DFT results

In the lab, Nd3Ni13B2 (P6/mmm) shows a = 5.005, c = 10.904 Å (hexagonal, X-ray diffraction). At the HSE06 level, Nd3Ni13B2 in P6/mmm shows an a-axis length of 4.994 Å and a c-axis lattice parameter of 11.025 Å. At the PBE+U level, zircon-type YbVO4 shows a μ_spin(Yb) of 0.81 μB. In the lab, CeO2 (Fm-3m) shows a shear modulus of 82.7 GPa (cubic fluorite, ceramic, ultrasonic shear sound speed and XRD density), a Young's modulus of 215 GPa (polycrystal, nanoindentation), a Poisson's ratio of 0.311 (cubic), a C11 of 403 GPa (Brillouin scattering) and a C12 of 105 GPa (Brillouin scattering). At the BLYP level, ceria (CeO2) in Fm-3m shows an orientation-averaged shear modulus G of 65.0 GPa, a tensile modulus (isotropic) of 172 GPa, an orientation-averaged Poisson's ratio of 0.322, a single-crystal elastic constant C11 of 312 GPa, a single-crystal elastic constant C12 of 85.1 GPa and a single-crystal elastic constant C13 of 85.1 GPa. As measured, LaGaO3 (Pnma) has a bulk modulus of 165 GPa (second-order Birch-Murnaghan fit to published V-P data). At the MS2 level, orthorhombic LaGaO3 in Pnma shows a compression modulus of 173 GPa. Experiment gives Ga4SnS7 (Pc) a band gap of 3.1 eV (monoclinic). At the HSE06, corrected for spin-orbit coupling level, Ga4SnS7 in Pc shows a calculated energy gap of 3.19 eV. According to BEEF-vdW, Re2P in Pnma has an orientation-averaged shear modulus G of 186 GPa, a tensile modulus (isotropic) of 461 GPa, an orientation-averaged Poisson's ratio of 0.240, a single-crystal elastic constant C11 of 629 GPa, a single-crystal elastic constant C12 of 195 GPa and a single-crystal elastic constant C13 of 185 GPa. As measured, Fe2O3 (R-3c) has a saturation moment per atom of 0.002 μB (α (hematite), in a saturating field, along perpendicular to [111], weak ferromagnetic moment of canted antiferromagnet). At the BEEF-vdW level, alpha-Fe2O3 (remark: in its own antiferromagnetic order) shows a net magnetic moment μ of 0.00 μB/atom. In experiments on Ti3Au (Pm-3n), the volume is 16.54 Å³/atom (diffraction). According to r2SCAN, beta-Ti3Au in Pm-3n has an average volume per atom of 16.5 Å³ per atom. When FeSb2S4 (Pnma) is measured, the formation enthalpy is -256.2 kJ/mol, or -0.3793 eV/atom (298.15 K, critical compilation of equilibrium and calorimetric data). According to PBEsol, berthierite (FeSb2S4) has an E_f of -0.31 eV per atom. In experiments on ZnTe (F-43m), the band gap is 2.26 eV (298 K). According to vdW-DF3-opt2, ZnTe has a calculated minimum vertical gap between the valence and conduction bands of 1.05 eV. At the r2SCANh level, antifluorite Li2Te in Fm-3m shows a calculated energy gap of 3.40 eV. As measured, CePO4 (P21/c) has a formation enthalpy of -1964 kJ/mol (powder, 298 K, oxide melt solution calorimetry). At the vdW-DF3-opt2 level, CePO4 in P21/c shows an E_f of -3.09 eV per atom. As measured, ScIr (Pm-3m) has a = 3.205 Å (CsCl type). According to RPBE, B2 ScIr has an a-axis length of 3.252 Å. As measured, Sn2P2Se6 (P21/c) has a = 6.808, b = 7.682, c = 11.667 Å (single crystal, 293 K, single-crystal X-ray diffraction, on the paper's own axes). According to RPBE, Sn2P2Se6 in P21/c (remark: it relaxed far from the starting structure) has an a-axis length of 7.394 Å, a b-axis lattice constant of 9.135 Å, a c-axis lattice parameter of 14.645 Å and a crystallographic angle β of 110.39 deg. In the lab, RbBr (Fm-3m) shows an electronic permittivity of 2.33 (rock-salt, square of optical refractive index). According to r2SCAN+rVV10 with independent particles and r2SCAN+rVV10's gap, rock-salt RbBr in Fm-3m (on the r2SCAN+rVV10 structure) has a clamped-ion dielectric permittivity ε(∞) of 2.66. According to r2SCAN+U, BaGd2CuO5 in Pnma has a μ_spin(Gd) of 6.87 μB and a μ_spin(Cu) of 0.65 μB. In the lab, YPO4 (I41/amd) shows a highest zone-centre phonon of 1058 cm⁻¹ (Raman). At the r2SCAN level, xenotime YPO4 in I41/amd (remark: without LO-TO splitting) shows a highest optical phonon frequency at Γ of 1057 cm-1. At the B3LYP level, Ba6Al4(B6O13)(B6O14)(BO3)2 in P-1 (single point on the r2SCAN geometry) shows a calculated minimum vertical gap between the valence and conduction bands of 6.61 eV. According to PBE+D3, BiPS4 in Ibca has a calculated minimum vertical gap between the valence and conduction bands of 1.41 eV. According to B3LYP, CaTe2O5 in P21/c (remark: of the electrons alone, at long wavelengths) has an index of refraction of 1.79 and a birefringence Δn of 0.159. According to MS2, RbInS2 in C2/c has an E_f of -1.02 eV per atom. Experiment gives LuVO4 (I41/amd) a volume of 12.80 Å³/atom (298 K, diffraction). At the PBE level, zircon LuVO4 shows an average volume per atom of 13.1 Å³ per atom. Experimentally, CaO (Fm-3m) has a formation enthalpy of -635.09 kJ/mol (lime, 298 K, calorimetry). At the r2SCAN level, CaO shows an E_f of -3.22 eV per atom. At the rev-vdW-DF2 level, Ba2ZnWO6 in Fm-3m shows an E_f of -2.65 eV per atom.